Simulation summary

B7P2N3Sb2 (R3m) by SCAN (remark: doubtful: it includes the strain energy of another functional's geometry) → ΔE_f 0.26 eV per atom
CdCuOS (P4/nmm), +0.75% biaxial strain in the (100) plane by SevenNet-0 (machine-learned potential) → energy relative to the unstrained structure 0.610 meV atom⁻¹, average in-plane normal stress (+ tensile, − compressive) 0.827 GPa
Ga3In2P4Sb (#8) by SevenNet-0 (machine-learned potential) → ΔE_f -0.26 eV per atom
HgTe (#154), strained +2.4% in shear between [11-20] and [0001] by HSE → computed band gap 1.30 eV; vs measured: unstrained HgTe (zincblende, F-43m): band gap = 0.0 eV (298 K, zero-gap, direct)
CaGeN (#129) by r²SCAN → N(E) within ~0.2 eV of E_F 0.166 states/eV per atom, polarization-averaged intraband plasma energy 5.593 eV, Drude ħω_p (ab-plane component) 6.740 eV, intraband plasma frequency ω_p (E ∥ c) 1.726 eV, bulk resistivity × MFP, directional mean 18.09 10⁻¹⁶ Ω m², ab-plane ρ × λ 12.68 10⁻¹⁶ Ω m²
TiNi6Si4 (#187) by HSE12s → mean atomic volume 11.5 Å³/atom
CoIr3Sb4Te4 (#146), -1.2% equibiaxial strain in (0001) by HSE → mean atomic volume 21.1 Å³/atom
KRhTe2 (#164) by GGA-PBEsol → effective mass of electrons 0.24 m_e
ordered Hf0.5Zr0.5Li (#99) by MACE-MPA-0 (machine-learned potential) → ΔE_f 0.10 eV per atom
PdPbF6 (R-3), +1% biaxial strain in the (0001) plane by AM05 → computed band gap 1.56 eV
Y2OS2 (Ibam) by mBEEF → computed band gap 1.59 eV
CaMg3Se4 (#8) by r²SCAN → ΔE_f -1.58 eV per atom
TaRhNiLi (#119) by GGA-PBEsol → N(E) within ~0.2 eV of E_F 0.448 states/eV per atom, mean Fermi speed 4.482 10⁵ m/s, G_VRH 53.68 GPa, modulus of elasticity (Hill average) 146.7 GPa, single-crystal elastic constant C11 206.6 GPa, single-crystal elastic constant C12 153.4 GPa
Nb2SiSb3 (#115) by r²SCAN → N(E) within ~0.2 eV of E_F 0.304 states/eV per atom, polarization-averaged intraband plasma energy 2.856 eV, Drude ħω_p (ab-plane component) 3.135 eV, intraband plasma frequency ω_p (E ∥ c) 2.192 eV, bulk resistivity × MFP, directional mean 29.68 10⁻¹⁶ Ω m², ab-plane ρ × λ 25.29 10⁻¹⁶ Ω m²
Ag2C (#225) by r²SCAN → mean atomic volume 14.7 Å³/atom
GaGeSbSe4 (R3m) by rVV10 → ΔE_f -0.29 eV per atom
B2 CoTi by r²SCAN → N(E) within ~0.4 eV of E_F 0.641 states/eV per atom, spin polarization around the Fermi energy 64.64 %, highest zone-center phonon frequency of the computed cell 280.4 cm^-1, largest on-site spin moment 1.389 Bohr magnetons
TiTaWAl (Pmmm) by PET-MAD-S 1.6 (machine-learned potential) (remark: without LO-TO splitting) → highest Γ-point phonon frequency 355 cm^-1
In3PAsSb (P3m1) by PET-MAD-S 1.6 (machine-learned potential) → single-crystal elastic constant C44 22.18 GPa, Poisson's ratio from the Hill-averaged bulk and shear moduli 0.302, H_V (empirical estimate) 3.662 GPa, longitudinal wave speed c_L in a polycrystal 3.994 km s⁻¹, transverse sound velocity v_t of the polycrystalline aggregate 2.126 km s⁻¹, Θ_D (elastic) 228.8 K
MgSn2WO6 (#146) by PET-OMat-S (machine-learned potential) (remark: doubtful) → G_VRH 27.98 GPa, modulus of elasticity (Hill average) 74.69 GPa, single-crystal elastic constant C11 150.4 GPa, single-crystal elastic constant C12 70.73 GPa, single-crystal elastic constant C13 28.48 GPa, single-crystal elastic constant C33 132.5 GPa
Ba3V2O8 (R-3m), -0.75% uniaxial strain along [1-100] by PBE0 → computed E_g^dir 6.330 eV; vs measured: unstrained Ba3V2O8 (R-3m): optical gap = 3.57 eV (powder, diffuse reflectance edge)
In4AlN5 (I-4m2) by r²SCAN → mean atomic volume 14.4 Å³/atom
NbSn2PtS8 (#10) by optPBE-vdW → ΔE_f -0.60 eV per atom
CdSe (#152) by DFT-LDA (remark: doubtful) → N(E) within ~0.2 eV of E_F 0.306 states/eV per atom